First-principles data

[mBEEF] TiHfWC3 [Imm2]: average volume per atom = 10.7 Å^3/atom
[optPBE-vdW] orthorhombic NiRu₃Co₄ [C222, No. 21]: average volume per atom = 12.0 Å^3/atom
[r²SCAN+SOC] MoSi2-type Ti₂Pd [I4/mmm, No. 139], [100] axis strained uniaxially by -0.75%: average volume per atom = 15.9 Å^3/atom; vs experimental value: unstrained Ti2Pd (I4/mmm): volume 16.00 Å³/atom (diffraction)
[PET-OMat-S (machine-learned potential)] Heusler MnCo₂Ge: average volume per atom = 11.8 Å^3/atom
[vdW-DF3-opt2] InGaY4N6 [Cm]: average volume per atom = 15.8 Å^3/atom
[MS-B86bl] cubic LiNbRhIn [F-43m, No. 216]: average volume per atom = 15.7 Å^3/atom
[PBEsol+D3] Li4AgCl5 [R-3m]: average volume per atom = 16.6 Å^3/atom
[vdW-DF-cx] cubic rubidium auride [Fm-3m, No. 225]: average volume per atom = 40.1 Å^3/atom; vs experimental value: RbAu (Pm-3m): volume 34.64 Å³/atom (diffraction)
[LDA] Ti3In2 [R-3m]: average volume per atom = 17.8 Å^3/atom
[MACE-MPA-0 (machine-learned potential)] cubic Ca₂HgGe [Fm-3m, No. 225]: average volume per atom = 25.6 Å^3/atom
[MACE-MPA-0 (machine-learned potential)] tetragonal YZr₂Cu [P4mm, No. 99]: average volume per atom = 22.4 Å^3/atom
[HSE06] orthorhombic Si₇C [Pmm2, No. 25], [010] axis strained uniaxially by -1.2%: average volume per atom = 17.1 Å^3/atom